In3GaP3Bi (space group Pmm2)
functional: r2SCAN meta-GGA
remark: without LO-TO splitting
highest optical phonon frequency at Γ: 329 1/cm

wurtzite CdTe (space group P63mc), +0.75% biaxial strain in the (11-20) plane
functional: DFT (PBEsol)
remark: without LO-TO splitting
highest optical phonon frequency at Γ: 143 1/cm
measured: unstrained CdTe (F-43m): highest zone-centre phonon 141 cm⁻¹ (Raman scattering)

rock-salt lead monoselenide, +2.4% biaxial strain in the (110) plane
functional: DFT (PBEsol)
remark: without LO-TO splitting
highest optical phonon frequency at Γ: 54 1/cm
measured: unstrained PbSe (NaCl type, Fm-3m): zone-centre TO phonon 44 cm⁻¹ (77 K)

Be6ZnS2Se5 (space group R3m)
functional: r2SCAN meta-GGA
remark: without LO-TO splitting
highest optical phonon frequency at Γ: 624 1/cm

sodium calcium tantalum oxide (NaCa2TaO5) (space group Immm)
functional: vdW-DF3-opt2
remark: without LO-TO splitting
highest optical phonon frequency at Γ: 741 1/cm

Pb7S5Se2 (space group R3m)
functional: DFT (PBEsol)
remark: without LO-TO splitting
highest optical phonon frequency at Γ: 248 1/cm

zinc aluminum oxide (Zn3Al2O6) (space group R3m)
functional: PET-OMat-S (machine-learned potential)
remark: without LO-TO splitting
highest optical phonon frequency at Γ: 693 1/cm

intermetallic SrCaPt2Ga (space group Imm2), -0.5% biaxial strain in the (010) plane
functional: SevenNet-0 (machine-learned potential)
remark: without LO-TO splitting
highest optical phonon frequency at Γ: 174 1/cm

In3GaP3As (space group Pm), at 4 GPa
functional: r2SCAN meta-GGA
remark: without LO-TO splitting
highest optical phonon frequency at Γ: 372 1/cm

LaFCl2 (space group P6_3/mmc)
functional: PET-MAD-S 1.6+D3(BJ) (machine-learned potential)
remark: without LO-TO splitting
highest optical phonon frequency at Γ: 330 1/cm

intermetallic MoPt5 (space group Cmmm)
functional: r2SCAN meta-GGA
remark: without LO-TO splitting
highest optical phonon frequency at Γ: 194 1/cm

tin silicide (SnSi5) (space group I-4m2)
functional: r2SCAN meta-GGA
remark: without LO-TO splitting
highest optical phonon frequency at Γ: 483 1/cm

D022 TaPd3
functional: HSE06 hybrid DFT
remark: without LO-TO splitting
highest optical phonon frequency at Γ: 220 1/cm

RhZn2Ga (space group P63/mmc)
functional: PET-OMat-S (machine-learned potential)
remark: without LO-TO splitting
highest optical phonon frequency at Γ: 249 1/cm

PbGeSi6 (space group Cm)
functional: r2SCAN meta-GGA
remark: without LO-TO splitting
highest optical phonon frequency at Γ: 476 1/cm

Zn4S3Te (space group R3m), -4.5% uniaxial strain along [0001], other dimensions held
functional: r2SCAN meta-GGA
remark: without LO-TO splitting
highest optical phonon frequency at Γ: 359 1/cm

YCuOS (space group P4/nmm)
functional: DFT (PBEsol)
remark: without LO-TO splitting
highest optical phonon frequency at Γ: 550 1/cm

InGa3P3As (space group Amm2), -1% uniaxial strain along [001]
functional: r2SCAN meta-GGA
remark: without LO-TO splitting
highest optical phonon frequency at Γ: 365 1/cm

Ta2Nb7 (space group C2/m), -1% biaxial strain in the (100) plane
functional: DFT (PBEsol)
remark: without LO-TO splitting
highest optical phonon frequency at Γ: 206 1/cm

Ca2Au2PSb (space group P3m1), at 4 GPa
functional: DFT (PBEsol)
remark: without LO-TO splitting
highest optical phonon frequency at Γ: 240 1/cm

silver mercury tin sulfide (Ag2HgSnS4) (space group I-42m)
functional: MACE-MPA-0 (machine-learned potential)
remark: without LO-TO splitting
highest optical phonon frequency at Γ: 298 1/cm

CdZnSeTe (space group R3m)
functional: PET-OMAD-S (machine-learned potential)
remark: without LO-TO splitting
highest optical phonon frequency at Γ: 207 1/cm

barium copper aluminum silicide (BaCuAlSi2) (space group I-4m2)
functional: HISS
remark: without LO-TO splitting
highest optical phonon frequency at Γ: 384 1/cm

intermetallic Y4FeRuNi2 (space group I4/mmm), -2.25% biaxial strain in the (110) plane, other dimensions held
functional: DFT (PBEsol)
remark: without LO-TO splitting
highest optical phonon frequency at Γ: 232 1/cm